Computed values

compound  space group  system  measured  method  remark  result
TaSnS4  P2/m  sheet, 1 layer  -  LDA  -  formation energy -0.76 eV per atom
LiPd2Sn(110) slab  Fm-3m, cubic  6.6 Å film  -  r²SCAN  -  surface energy 0.98 J/m²
Sn3Se5S  R3, rhombohedral  sheet, 1 layer  -  PBE+D3(BJ)  doubtful  ionization energy 6.09 eV
TiCoCu2  Pmmm, orthorhombic  -  -  PBE  -  lattice constant a 2.588 Å; lattice constant b 3.926 Å; lattice constant c 4.906 Å; density 7.793 g/cm³; mean distance to the nearest neighbour 2.406 Å; shortest distance between two atoms 2.360 Å
Ge3H  -  sheet, with Br for the outermost H  -  PBEsol  -  ionization energy 5.42 eV
ordered Sb2S1.5Te1.5  -  chlorine substitutional on sulfur (Cl_S) (5-fold site) in a sheet, 1 in 6  -  PBE  doubtful  work function 4.13 eV
Ca2SbCl  P3m1  (11-20) surface, 6.9 Å film  -  PBEsol  -  computed band gap 1.01 eV
LaPdGa3  I-4m2  (100) surface, 8.5 Å film  -  PBE  -  density of states within about 0.2 eV of the Fermi level 0.387 states/eV per atom
ordered Zr0.25Ti0.75N(010) slab  C2/m, monoclinic  6.1 Å film  -  PBE  -  density of states within about 0.2 eV of the Fermi level 0.476 states/eV per atom
NbWTe4  P-6m2, hexagonal  neutral tungsten antisite on the niobium site (W_Nb), 24-atom cell, from the pure elements  -  rev-vdW-DF2  -  formation energy 1.05 eV
SnPtSe4  P-3m1  Cl substituting for Se (next to 3 Pt), 1 in 16  -  PET-MAD-S 1.6 (machine-learned potential)  doubtful: it includes the strain energy of another functional's geometry  substitution energy 0.35 eV
Cs2GeCS(11-20) slab  P-6m2, hexagonal  7.1 Å film  -  PBEsol  -  computed band gap 0.00 eV
Zr2CN(100) slab  P4/nmm, tetragonal  9.8 Å film  -  PBEsol  -  surface energy 3.27 J/m²
TiMoAl6  C2/m, monoclinic  -  -  EAM (force field)  doubtful: it relaxed to a cell whose proportions differ from the given one's by over 8%  volume 17.0 Å³ per atom
Ge7C  P3m1, trigonal  neutral vacancy on the germanium sublattice (V_Ge) (site 3 of 7), 32-atom cell, C-rich  -  LDA  doubtful: it includes the strain energy of another functional's geometry  formation energy 2.03 eV
wurtzite GaSb(11-20) slab  P6_3mc, hexagonal  4.3 Å film  GaSb (P63mc): band gap 0.84 eV (nanostructure, monochromated valence EELS onset)  PBEsol  -  computed band gap 1.25 eV
Ti2BC(100) slab  P2_1/m, monoclinic  13.1 Å film  -  PBE  -  density of states within about 0.2 eV of the Fermi level 0.293 states/eV per atom
ordered In0.25Al0.75As  R3m, rhombohedral  neutral indium antisite on the aluminum site (In_Al) (site 3 of 3), 32-atom cell, from the pure elements  -  LDA  doubtful: it includes the strain energy of another functional's geometry  formation energy 0.33 eV
M-type YTaO4  -  zirconium substitutional on yttrium (Zr_Y), 1 in 4  -  LDA  doubtful: differences from other cells or methods may come from unequal k-meshes, smearings or other settings  largest spin moment on one atom 0.032 μB
SnSi2O6  C222, orthorhombic  -  -  MACE-MPA-0 (machine-learned potential)  -  volume 16.5 Å³ per atom
Cu3Al4  C2/m  B substituting for Al (next to 5 Al and 7 Cu), 1 in 20  -  PBE  -  density of states within about 0.4 eV of the Fermi level 0.325 states/eV per atom
AlB2N3  I-4m2  (100) surface, 6.8 Å film  -  PBEsol  -  mean distance to the nearest neighbour 1.590 Å; distance between the film's outermost nuclei 5.582 Å; shortest distance between two atoms 1.500 Å
Mo3CrN4  P-6m2, hexagonal  copper substitutional on chromium (Cu_Cr), 1 in 4  -  r²SCAN  -  density of states within about 0.4 eV of the Fermi level 0.440 states/eV per atom
TaWS4  P-3m1, trigonal  nitrogen substitutional on sulfur (N_S) (site 4 of 4), 1 in 24  -  vdW-DF-C09  -  density of states within about 0.4 eV of the Fermi level 0.330 states/eV per atom
NbSiC2  P6_3mc, hexagonal  gallium substitutional on silicon (Ga_Si), 12.5% Ga  -  PBE  -  lattice constant a 3.252 Å; lattice constant c 10.99 Å; mean distance from the doped site to its 4 nearest neighbours 2.070 Å; change in volume per atom 1.161 %
ordered Zr0.2Ti0.8N  Immm, orthorhombic  -  -  PBEsol  -  density of states within about 0.2 eV of the Fermi level 0.397 states/eV per atom
CoFe(100) slab  C2/m, monoclinic  16.9 Å film  -  PBE  -  work function 4.04 eV
Mg2AlTaO6  Fm-3m, cubic  -  -  HSE06@PBE  -  computed band gap 3.11 eV
Mo4S3Se2Te3  Cm, monoclinic  neutral vacancy on the molybdenum sublattice (V_Mo) (next to 1 S, 2 Se and 3 Te), 24-atom cell  -  rev-vdW-DF2  -  mean outward shift of the defect site's first shell of neighbours -0.032 Å; largest shift of a host atom 0.551 Å
Pb4SnSe5(100) slab  I4/mmm, tetragonal  8.6 Å film  -  HSE06  -  computed band gap 1.23 eV
WSSe  P3m1, trigonal  sheet, 1 layer  -  PBE  doubtful  electron affinity 4.05 eV
LiCuH2  I-42d  (110) surface, 4.5 Å film  -  PBE  -  ionization energy 4.21 eV